Computed values

tetragonal CaMnAsBi [I4/mmm, #139], +3% biaxial strain in the (001) plane / MACE-MPA-0 (machine-learned potential) / volume: 25.9 Å³/atom
Ga3PAsSb [P3m1] / PBE+D3 / volume: 24.3 Å³/atom
trigonal Si5C [P3m1, #156] / MACE-MPA-0 (machine-learned potential) / volume: 17.0 Å³/atom
vanadium dioxide(B) [C2/m, #12], -0.8% biaxial strain in the (001) plane / PET-OMat-S (machine-learned potential) / volume: 11.9 Å³/atom [experimental value: unstrained VO2 (C2/m): volume 11.42 Å³/atom (diffraction)]
β-InSe [P63/mmc] / PBE+D3(BJ) / volume: 29.5 Å³/atom
InGa2AlSb4 [Pmm2], -1% uniaxial strain along [100] / DFT (PBEsol) / volume: 30.0 Å³/atom
Si5C7 [Cm], +1% biaxial strain in the (010) plane / DFT (PBEsol) / volume: 10.6 Å³/atom
β-tin nitride [P6_3/m, #176] / DFT (PBEsol) / volume: 16.5 Å³/atom
Pd [Fm-3m] / DFT (PBE) / volume: 15.3 Å³/atom [experimental value: volume 14.71 Å³/atom (diffraction)]
tetragonal Ta3SbO10 [P4mm, #99] / DFT (PBEsol) / volume: 18.7 Å³/atom
rhombohedral ordered Sc0.5Al0.5N [R-3m, #166] / PET-OMat-S (machine-learned potential) / volume: 10.0 Å³/atom
orthorhombic NiAl2 [Immm, #71] / DFT (r2SCAN) / volume: 13.0 Å³/atom
hexagonal TaMo3S8 [P-6m2, #187] / PBE+D3(BJ) / volume: 17.6 Å³/atom
cubic HfOSe [F-43m, #216] / DFT (PBE) / volume: 17.5 Å³/atom
Hf2ZrO6 [I4/mmm] / DFT (PBEsol) / volume: 10.6 Å³/atom
tetragonal NaLaHf2O6 [I-42m, #121], -2% biaxial strain in the (110) plane / SevenNet-0 (machine-learned potential) / volume: 13.1 Å³/atom
hexagonal MoPt9 [P-6m2, #187] / PET-MAD-S 1.6 (machine-learned potential) / volume: 15.5 Å³/atom
CuAl3 [C2/m] / DFT (PBEsol) / volume: 14.7 Å³/atom
CsCl-type LaZn [Pm-3m, #221] / DFT (PBEsol) / volume: 25.1 Å³/atom [experimental value: volume 26.37 Å³/atom (diffraction)]
hexagonal LaIr3Si2 [P6/mmm, #191], -1% biaxial strain in the (0001) plane / PET-MAD-S 1.6 (machine-learned potential) / volume: 16.6 Å³/atom
tetragonal CuIn [P4/mmm, #123] / SevenNet-0 (machine-learned potential) / volume: 17.7 Å³/atom
rhombohedral Nb2CN [R-3m, #166] / SevenNet-l3i5 (machine-learned potential) / volume: 11.2 Å³/atom
hexagonal ordered Ge0.5Si0.5O2 [P6_3, #173] / DFT (PBEsol) / volume: 16.6 Å³/atom
hexagonal Zr3Al3C5 [P6_3/mmc, #194], -1.5% biaxial strain in the (10-10) plane / DFT (r2SCAN) / volume: 11.9 Å³/atom